First-principles data

| Compound | Symmetry | System | Theory | Remark | Result | observed |
|---|---|---|---|---|---|---|
| SrAl2HfO6 | #44 | - | GGA-PBE | - | electron band mass 1.20 m_0 | - |
| Li2TaNbP2Cl2 | #187 | - | SevenNet-0 (machine-learned potential) | - | cell volume per atom 16.2 Å³ per atom | - |
| Ga3PAs2 | #186 | - | GGA-PBEsol | - | calculated band-gap energy 0.73 eV | - |
| Cd2Zn3Te5 | #160 | - | HSE03 | - | calculated band-gap energy 1.55 eV | Cd0.4Zn0.6Te (alloy, zinc blende, F-43m): optical gap = 1.7 eV (film, direct; thermally evaporated, annealed at 400 C in Ar, UV-VIS-NIR spectroscopy) |
| Ga5AlP3As3 | #25 | - | GFN1-xTB (tight binding) | - | wavenumber of the lowest-lying optical phonon at the Brillouin zone centre (negative if imaginary) 48.74 1/cm | - |
| NbW3Se6Te2 | #6 | -0.8% strain applied along the [010] axis | optB88-vdW | - | total energy per atom referenced to zero strain 0.690 meV/atom; uniaxial stress (+ tensile, − compressive) -1.159 GPa | - |
| SrI2 | #225 | - | MACE-MPA-0 (machine-learned potential) | - | cell volume per atom 43.5 Å³ per atom | SrI2 (Pbca): volume = 41.45 Å³/atom (diffraction) |
| Hf2Zr3S10 | - | two-dimensional structure, strained +1.2% along both in-plane axes | GGA-PBE | - | nearest-neighbor distance averaged over all atoms 2.572 Å; z_max − z_min of the atomic positions 2.873 Å; shortest Zr nearest-neighbour distance 2.580 Å; distance from zirconium to the furthest atom in its first coordination sphere 2.586 Å | - |
| Ag2BiPO6 | #146 | uniaxial [0001] strain of +2.4%, laterally clamped | PW91 | doubtful | DOS within ~0.2 eV of E_F 0.165 states/eV per atom | - |
| In3GaN4 | #6 | +2.4% shear, axes [010] and [100] | PBEsol0 | - | calculated minimum direct band gap 1.681 eV | - |
| Ba3Sn2TiO9 | P4/mmm | +1.6% biaxial strain in the (100) plane | GGA-PBEsol | - | total energy per atom referenced to zero strain 6.344 meV/atom; mean in-plane stress (negative in compression) 4.818 GPa | - |
| cubic perovskite PbTiO3 | - | relaxed from Pmmm | MACE-MPA-0+D3(BJ) (machine-learned potential) | - | ΔH_f -2.50 eV/atom | PbTiO3 (distorted CaTiO3 type, P4mm): formation enthalpy = -286.5 kcal/mol (298 K) |